Computed values

GGA-PBEsol gives orthorhombic W2VTaS8 in Imm2 (remark: doubtful: it includes the strain energy of another functional's geometry) an energy of formation of -1.0 eV per atom.
When unstrained YSi2 (P6/mmm) is measured, the volume is 17.71 Å³/atom (diffraction). PET-OMat-S (machine-learned potential) gives tetragonal yttrium disilicide ((001) biaxial strain, ε = +3.6%) a volume of 19 Å³ per atom.
PET-OMAD-S (machine-learned potential) predicts that hexagonal La2PtAs2 in P63/mmc ((0001) biaxial strain, ε = +3%) has a volume of 25 Å³ per atom.
rev-vdW-DF2 gives rhombohedral Te2Se in R3m (biaxially strained by +2.4% in the (0001) plane, cell otherwise fixed) an energy relative to the unstrained cell of 8.414 meV/atom and a mean in-plane stress, positive in tension of 1.801 GPa.